First-principles data

Ga2GeO5 in P-1; DD-RSH-CAM with spin-orbit coupling; calculated energy by which the lowest direct gap exceeds the band gap with the DD-RSH-CAM functional 0.07 eV
Y₅Ge₄ in Cmce; r²SCAN; magnetization M 0.00 Bohr magnetons per atom
SrPtZn3Ge in P-6m2; r²SCAN; atomic volume 19.0 Å3/atom
lead tetraborate in Pmn2₁; r²SCAN; phononic thermal conductivity κph parallel to the crystallographic a axis at 300 K from the BTE at the r2SCAN level 6.41 W/(m·K); component of the lattice thermal conductivity tensor along b at 300 K (DFT-r2SCAN, BTE) 10.58 W/(m·K); κph ∥ c (300 K, BTE, r2SCAN) 9.94 W/(m·K); phonon mean-free-path at a normalised accumulated thermal conductivity of 0.5 at 300 K (Peierls–Boltzmann equation, r²SCAN) 11.7 nm; isotopically pure average lattice thermal conductivity at 300 K (r2SCAN, BTE) 9.16 W/(m·K); four-phonon (4ph) share of scattering among the phonons responsible for heat transport at 300 K from the Peierls–Boltzmann equation in r2SCAN 11.4 %
SbAs₃Se₆ in P-1; r2SCAN+rVV10; magnetization M 0.00 Bohr magnetons per atom
BaCrTeO₆ in C2; HSE06, on the structure from r2SCAN, of the electrons alone, at long wavelengths; optical birefringence 0.283; refractive index 1.927
Sr4MoO6 in R-3c; r²SCAN; highest magnetic moment on any atom 1.00 μB; magnetic polarization J 0.00 T; ferromagnetic stabilization energy relative to the lowest competing magnetic order -17 meV per magnetic atom
rock-salt strontium monoxide in Fm-3m; r2SCAN0 (remark: without LO-TO splitting); maximum zone-center phonon frequency (no LO-TO splitting) 224 cm⁻¹ [observed: highest zone-centre phonon 224.2 cm⁻¹ (TO mode)]
zircon (ZrSiO₄), temperature: 600; Boltzmann equation in the hybrid HSE06; mean phonon thermal conductivity at 600 K from Boltzmann transport with the HSE06 hybrid functional 10.01 W/(m·K); lattice thermal conductivity along the least conductive direction at 600 K (BTE, HSE06) 9.32 W/(m·K); ratio of κL along the most conductive direction to that along the least conductive at 600 K (Boltzmann transport, HSE06) 1.22; mean frequency-normalised phonon linewidth at 600 K from HSE06 Boltzmann transport 2.00 %; κC/(κP + κC) at 600 K (phonon BTE, HSE06) 6.00 %
BaLa₂ZnS₅ in I4/mcm; r²SCAN; phononic thermal conductivity κph parallel to the crystallographic a axis at 300 K from the BTE at the r2SCAN level 1.38 W/(m·K); component of the lattice thermal conductivity tensor along b at 300 K (DFT-r2SCAN, BTE) 1.38 W/(m·K); κph ∥ c (300 K, BTE, r2SCAN) 1.40 W/(m·K); phonon mean-free-path at a normalised accumulated thermal conductivity of 0.5 at 300 K (Peierls–Boltzmann equation, r²SCAN) 17.4 nm; isotopically pure average lattice thermal conductivity at 300 K (r2SCAN, BTE) 1.39 W/(m·K); four-phonon (4ph) share of scattering among the phonons responsible for heat transport at 300 K from the Peierls–Boltzmann equation in r2SCAN 8.8 %
m-zirconium oxide; r2SCANh; calculated Eg 5.05 eV [observed: band gap 5.5 eV]
CuAs₂O₆ in C2/c; r2SCAN+U; atomic volume 9.9 Å3/atom
Pt3Cd2 in I4/mmm; r2SCAN, from the Fermi surface; ⟨ħω_p⟩ 6.40 eV
X2-yttrium monosilicate in C2/c; r²SCAN; crystallographic density Dx 4.43 g/cm³; formation energy ΔEcp relative to the most competing phases -36 meV/atom; atomization energy per atom 7.04 eV atom⁻¹ [observed: density 4.44 g/cm³ (single crystal, X-ray density, X-ray diffraction)]
luzonite-type In₃GaAs₄(310) in P-43m; r2SCAN+rVV10; E_surf 0.95 J/m^2
Tb₂PbTe in I4₁/amd; Boltzmann equation in r2SCAN (remark: without scattering by electrons; metallic, and in good metals electrons carry most of the heat; the lattice part leaves out scattering by electrons, so may be too high); ratio of maximum to minimum directional lattice thermal conductivity at 300 K from the Boltzmann transport equation with the r2SCAN functional 1.54; lattice thermal conductivity along the least conductive direction at 300 K (r2SCAN) 10.16 W/(m·K); lattice thermal conductivity (κxx + κyy + κzz)/3 at 300 K (r2SCAN, BTE) 13.80 W/(m·K)